Computed values

| crystal | symmetry | case | functional | result | observed |
|---|---|---|---|---|---|
| C14 YOs2 | P63/mmc | Gd substituting for Y, 1 in 12 | PBEsol | lattice parameter a 5.252 Å; lattice constant c 8.810 Å; mean distance between the dopant and its 16 nearest neighbours 3.143 Å; ΔV/V (per-atom volumes) 0.084 % | - |
| WMoNi4 | C2/m | - | PBEsol | lattice parameter a 8.434 Å; cell parameter along the b axis 2.608 Å; lattice constant c 7.215 Å; mass per unit volume 11.91 g/cm^3; mean nearest-neighbour (NN) spacing 2.522 Å; conventional unit-cell parameter β 115.3 ° | - |
| ZrTe5 | - | sheet | PBE | lattice parameter a 4.060 Å; cell parameter along the b axis 13.79 Å; vertical distance between the top and bottom atoms 5.396 Å | - |
| Hg2ZnTe3 | Imm2 | - | PBE | lattice parameter a 4.589 Å; cell parameter along the b axis 13.76 Å; lattice constant c 6.505 Å | - |
| SrHfO3 | Imma | Ba at the Sr position (Ba_Sr), 1 out of 6 | PBE | lattice parameter a 5.845 Å; cell parameter along the b axis 8.216 Å; lattice constant c 5.849 Å; mean distance between the dopant and its 5 nearest neighbours 2.773 Å; ΔV/V (per-atom volumes) 1.022 % | - |
| CoWP | Pnma | - | r2SCAN | lattice parameter a 5.758 Å; cell parameter along the b axis 3.729 Å; lattice constant c 6.686 Å; mass per unit volume 12.67 g/cm^3; mean nearest-neighbour (NN) spacing 2.232 Å; min. internuclear distance 2.168 Å | - |
| α-Ga2O3 | R-3c | - | r2SCAN | lattice parameter a 4.998 Å; lattice constant c 13.47 Å | a = 4.979, c = 13.429 Å (α (corundum type), 297 K, X-ray diffraction) |
| TiVSe2Te2 | Pm | - | PBE+D3(BJ) | lattice parameter a 6.097 Å; cell parameter along the b axis 3.519 Å; lattice constant c 6.202 Å; mass per unit volume 6.387 g/cm^3; mean nearest-neighbour (NN) spacing 2.570 Å; conventional unit-cell parameter β 90.29 ° | - |
| In4Se3S | Cm | - | PBE+D3(BJ) | lattice parameter a 16.66 Å; cell parameter along the b axis 3.999 Å; lattice constant c 6.920 Å; mass per unit volume 5.296 g/cm^3; mean nearest-neighbour (NN) spacing 2.615 Å; conventional unit-cell parameter β 97.90 ° | - |
| HfV3 | Cmmm | - | PBEsol | lattice parameter a 3.071 Å; cell parameter along the b axis 4.623 Å; lattice constant c 8.445 Å; mass per unit volume 9.176 g/cm^3; mean nearest-neighbour (NN) spacing 2.496 Å; min. internuclear distance 2.403 Å | - |
| In4Al4As7Sb | Pm | - | PBE | lattice parameter a 8.496 Å; cell parameter along the b axis 4.256 Å; lattice constant c 12.02 Å | - |
| HfSn4S7Se3 | P1 | As at the Se position (As_Se) (site 1 of 3), 1 out of 6 | PBE+D3(BJ) | lattice parameter a 3.663 Å; cell parameter along the b axis 8.727 Å; lattice constant c 11.53 Å; mean distance between the dopant and its 3 nearest neighbours 2.733 Å; ΔV/V (per-atom volumes) -0.547 % | - |
| γ-TiAl | P4/mmm | W substituting for Ti, 1 in 16 | PBEsol | lattice parameter a 2.786 Å; lattice constant c 4.040 Å; mean distance between the dopant and its 12 nearest neighbours 2.790 Å; ΔV/V (per-atom volumes) -0.512 % | - |
| MoTaS2Se2 | P3m1 | - | PBE+D3(BJ) | lattice parameter a 3.290 Å; lattice constant c 12.34 Å | - |
| CsCl-type CoAl | - | - | PBEsol | lattice parameter a 2.822 Å | a = 2.85 Å (CsCl type) |
| GaB2P3 | P3m1 | - | PBEsol | lattice parameter a 3.391 Å; lattice constant c 8.513 Å | - |
| In2Ga3As5 | F222 | - | PBEsol | lattice parameter a 5.817 Å; cell parameter along the b axis 5.818 Å; lattice constant c 29.31 Å | - |
| ZnSe | - | - | PBE | lattice parameter a 5.736 Å; mass per unit volume 5.081 g/cm^3; mean nearest-neighbour (NN) spacing 2.484 Å; average nearest-neighbor distance around Se (CN = 4) 2.484 Å | a = 5.67 Å (298 K), density 5.266 g/cm³ |
| Hf3W3C5 | Cm | - | PBEsol | lattice parameter a 5.438 Å; cell parameter along the b axis 9.409 Å; lattice constant c 5.463 Å; conventional unit-cell parameter β 109.5 ° | - |
| wurtzite MgTe | P6_3mc | Al at the Mg position (Al_Mg), 1 out of 18 | PBE | lattice parameter a 4.616 Å; lattice constant c 7.487 Å; mean distance between the dopant and its 4 nearest neighbours 2.812 Å; ΔV/V (per-atom volumes) 0.205 % | - |
| Hf5Zr | P-6m2 | Sc at the Hf position (Sc_Hf) (site 2 of 3), 1 out of 20 | PBEsol | lattice parameter a 3.166 Å; lattice constant c 15.06 Å; mean distance between the dopant and its 12 nearest neighbours 3.143 Å; ΔV/V (per-atom volumes) 0.140 % | - |
| Mg2Hg | Pnma | - | PBEsol | lattice parameter a 6.115 Å; cell parameter along the b axis 4.614 Å; lattice constant c 8.805 Å | a = 6.219, b = 4.617, c = 8.799 Å (diffraction, on the paper's own axes) |
| Al4TeSe2S | P3m1 | Cl at the Se position (Cl_Se) (site 1 of 2), 1 out of 8 | PBE+D3(BJ) | lattice parameter a 3.764 Å; lattice constant c 16.32 Å; mean distance between the dopant and its 3 nearest neighbours 2.621 Å; ΔV/V (per-atom volumes) -0.236 % | - |
| MgTiN2 | Pnma | C at the N position (C_N) (next to 2 Mg and 3 Ti), 1 out of 16 | r2SCAN | lattice parameter a 6.086 Å; cell parameter along the b axis 4.257 Å; lattice constant c 7.120 Å; mean distance between the dopant and its 5 nearest neighbours 2.109 Å; ΔV/V (per-atom volumes) 0.778 % | - |